Computed values

At the MACE-MPA-0 (machine-learned potential) level, the (11-20) surface of Hg2STe (R3m) (8.8 Å film) shows a surface energy γ of 0.06 J m⁻².
According to DFT (LDA), Mg1 O2 Zn1 (P4/mmm, no. 123) has a theoretical minimum direct band gap of 2.889 eV. When Mg1 O2 Zn1 (alloy, P63mc) is measured, the band gap is 4.5 eV (film).
According to DFT-r2SCAN, Ca1 Mg1 Ni4 O8 (I-4, no. 82) has a crystal density of 4.779 g cm⁻³, a mean nearest-neighbour distance of 1.894 Å, a unit cell dimension a of 6.023 Å, a c lattice constant of 8.183 Å, an average bond length from Mg to its 4 closest atoms of 2.007 Å and an average bond length from Ca to its 4 closest atoms of 2.135 Å.
According to DFT-PBE, Hf1 Si4 Ti1 (Amm2, no. 38) has an electronic DOS in a window of about ±0.4 eV centered on the Fermi energy of 0.280 states/eV per atom.
According to DFT-r2SCAN, As incorporated on the S sublattice (site 2 of 3) in S3 Se1 Ti1 Zr1 (P3m1, no. 156) (1/12 substitution) has an electronic DOS in a window of about ±0.4 eV centered on the Fermi energy of 0.254 states/eV per atom.
At the DFT-PBEsol level, Zn5S4Te (I-4m2) shows a formation energy per atom of -0.69 eV/atom.
At the DFT (LDA) level, the Fe1 Pd1 Si2 (001) surface (P2_1, no. 4) (thickness t = 18.7 Å) (remark: doubtful) shows an E_vac − E_F of 4.81 eV.
At the DFT-PBE level, InAlSb2 (P3m1) shows a theoretical minimum direct band gap of 0.247 eV.
At the DFT-r2SCAN level, Au incorporated on the Mg sublattice (site 2 of 2) in Mg2 O5 Zn3 (Cm, no. 8) (x_Au = 16.7%) shows a theoretical largest gap near E_F of 1.103 eV and a theoretical HOMO-LUMO gap of 0.246 eV. In the lab, Zn0.6Mg0.4O (alloy, wurtzite, P63mc) shows an optical gap of 4.35 eV (film, 298 K, direct-gap plot, excitonic edge, barrier layer, optical transmittance).
According to DFT-PBEsol, a neutral In vacancy defect in Heusler Ni2MnIn (32 atoms per supercell, pure elements as reference) has an E_f of 2.55 eV.
According to WC, F8 Mg3 Ni1 (P2/m, no. 10) (remark: doubtful: it includes the strain energy of another functional's geometry) has a formation energy per atom of -3.05 eV/atom.
At the optB88-vdW level, the Si3 Sn1 (010) surface (Fmm2, no. 42) (film thickness: 19.3 Å, termination: H) shows an excess energy per unit surface area vs. the bulk and free H2 molecules of 0.314 J m⁻².
According to LAK, a neutral native Ta interstitial in Nb1 Se8 Ta1 W2 (P-6m2, no. 187) (supercell size: 36 atoms) has an electronic DOS in a window of about ±0.4 eV centered on the Fermi energy of 0.364 states/eV per atom.
According to DFT-HSE06, the (001) surface of CdSb (Pbca) (17.1 Å film) has an ionization potential of 4.76 eV.
At the DFT-r2SCAN level, Cl incorporated on the Se sublattice in Ge1 Sb2 Se1 Te3 (R3m, no. 160) (-1.5% biaxial strain in the (0001) plane (indexed on the ordered cell), 1 in 4) (remark: doubtful: it includes the strain energy of another functional's geometry) shows a substitution energy E_sub of -0.07 eV.
At the PET-OMAD-S (machine-learned potential) level, the (11-20) surface of Mg2SSe (P3m1) (10.4 Å film) shows a surface energy γ of 0.49 J m⁻².